DFT results

SeOF2 (space group P21/m), at 2 GPa by HSE06+D3 → average volume per atom 14.8 Å3/atom [experiment: SeOF2 (Pca21) at ambient pressure: volume = 16.44 Å³/atom (diffraction)]
orthorhombic La2RuGe (space group Amm2, no. 38) by r2SCAN → average volume per atom 25.6 Å3/atom
monoclinic CdMg3S2Te2 (space group Pm, no. 6) by HSE06 → calculated lowest direct bandgap 1.865 eV
trigonal TaNbMo2C2 (space group P3m1, no. 156) by LDA (remark: doubtful: it includes the strain energy of another functional's geometry) → E_f -0.40 eV atom⁻¹